DFT results

PBEsol run on CrCo2 (I4/mmm) finished: volume per atom = 10 Å^3/atom
PET-OMAD-S (machine-learned potential) run on SnPtS2Te2 (P2/m) finished: volume per atom = 24 Å^3/atom
PBEsol run on FeSi-type RuGe, +3% biaxial strain in the (001) plane finished: crystal density = 9.966 g/cc, mean nearest-neighbour distance = 2.440 Å, shortest Ge–neighbor distance in the first coordination shell = 2.440 Å, largest Ge–ligand distance in the first coordination shell = 3.100 Å, lattice strain Δd/d0 of the (001) planes = -3.120 %
PBEsol run on ordered Ta0.5Nb0.5N (P3m1) finished: volume per atom = 13 Å^3/atom
r2SCAN run on KBiO2 (R-3m) finished: electron band mass = 0.37 m_e
LDA run on cubic BaSnO3 finished: volume per atom = 14 Å^3/atom [lab value: volume = 13.87 Å³/atom (diffraction)]
SevenNet-l3i5 (machine-learned potential) run on Bi2RuFeO6 (R3) finished: single-crystal elastic constant C44 = 42.77 GPa
PET-MAD-S 1.6 (machine-learned potential) run on TaInS2 (P6_3/mmc) (remark: without LO-TO splitting) finished: maximum zone-center phonon frequency (no LO-TO splitting) = 372 cm-1
rSCAN run on CoB (Pnma), +2.4% uniaxial strain along [010] (remark: doubtful) finished: mean density of states in a window of roughly ±0.2 eV centred on EF = 0.168 states/eV per atom
PBE0@PBE run on ordered Si0.5Ge0.5 (C2/m), -0.75% biaxial strain in the (100) plane finished: calculated bandgap = 1.6 eV [lab value: Si0.5Ge0.5 (alloy, amorphous): optical gap = 1.45 eV (film, hydrogenated a-Si,Ge:H, about 50 at.% Ge, glow discharge, Tauc plot)]
PBEsol run on Mo4GaSe8 (F-43m) finished: unit cell dimension a = 10.12 Å, crystal density = 6.949 g/cc, mean nearest-neighbour distance = 2.440 Å [lab value: a = 10.165 Å (65 K, diffraction)]
LDA run on SnGeSiO6 (P2) finished: calculated bandgap = 3.0 eV
PBE0@PBE run on tetragonal SnF2, -1% biaxial strain in the (001) plane finished: calculated bandgap = 4.8 eV
PBEsol run on Ti2PtNiSi2 (Pmn2_1), +0.75% biaxial strain in the (010) plane finished: mean density of states in a window of roughly ±0.4 eV centred on EF = 0.487 states/eV per atom, total energy per atom referenced to zero strain = 1.669 meV atom⁻¹, average in-plane stress (tensile positive) = 2.691 GPa
PBE run on V4InC3 (P6_3/mmc), +4.5% biaxial strain in the (0001) plane, other dimensions held finished: mean density of states in a window of roughly ±0.4 eV centred on EF = 0.705 states/eV per atom, total energy per atom referenced to zero strain = 64.77 meV atom⁻¹, average in-plane stress (tensile positive) = 18.10 GPa
r2SCAN run on Hf2ZrTiO8 (C222), +0.8% uniaxial strain along [001] finished: calculated bandgap = 3.4 eV
PET-OMat-S (machine-learned potential) run on RhNiCu (I4mm), -1% biaxial strain in the (001) plane finished: total energy per atom referenced to zero strain = 1.414 meV atom⁻¹, average in-plane stress (tensile positive) = -1.834 GPa
PBE run on MgPt2 (Fd-3m), on the lattice of NaPt2 (remark: without LO-TO splitting) finished: maximum zone-center phonon frequency (no LO-TO splitting) = 238 cm-1
MACE-MPA-0 (machine-learned potential) run on ZrTaW4N6 (P3m1), +1.5% biaxial strain in the (0001) plane finished: volume per atom = 11 Å^3/atom
r2SCAN run on HfSiC2 (R3m) finished: static dielectric constant ε0 = 15
PW91 run on WRe7 (P2/m), on the lattice of WMo7 (remark: doubtful: a control may not isolate what it is meant to, or may not be quite as described) finished: mean density of states in a window of roughly ±0.2 eV centred on EF = 0.994 states/eV per atom
revPBE run on Hf3Si3N8 (C2) (remark: doubtful) finished: hole conductivity effective mass (directional harmonic mean) = 4.008 m_e
PBEsol run on ordered Sn0.375Ge0.375Si0.25 (P3m1) (remark: doubtful: it includes the strain energy of another functional's geometry) finished: formation energy from the elements = 0.1 eV atom⁻¹
rSCAN run on SnO (Pmn2_1), +2% uniaxial strain along [001], other dimensions held finished: calculated bandgap = 1.6 eV [lab value: unstrained SnO (P4/nmm): band gap = 0.7 eV]
RPBE run on CdSc2O4 (Fd-3m) (remark: doubtful) finished: hole conductivity effective mass (directional harmonic mean) = 0.926 m_e
PBEsol run on BiSbO4 (P-4m2), at 5 GPa finished: unit cell dimension a = 3.622 Å, lattice parameter c = 5.629 Å, crystal density = 8.877 g/cc, mean nearest-neighbour distance = 2.172 Å, minimum Bi–neighbor distance d_min = 2.273 Å
GW (G0W0 from PBE) run on rock-salt LiCl (Fm-3m) finished: calculated bandgap = 9.1 eV [lab value: band gap = 9.33 eV]
PBEsol run on ReSnS4, 2D sheet finished: mean density of states in a window of roughly ±0.2 eV centred on EF = 0.641 states/eV per atom
PBE run on ordered WS1.5Se0.5, 2D sheet (remark: doubtful) finished: electron affinity χ = 3.6 eV
LDA run on BaMnSO2 (P4/mmm) finished: magnetic moment per atom = 0.0 μB per atom
r2SCAN run on Al3GaO6 (R3) (remark: doubtful: it includes the strain energy of another functional's geometry) finished: formation energy from the elements = -3.0 eV atom⁻¹
PBE run on VReS4, sheet, on the lattice of WReS4 finished: ionization potential = 5.6 eV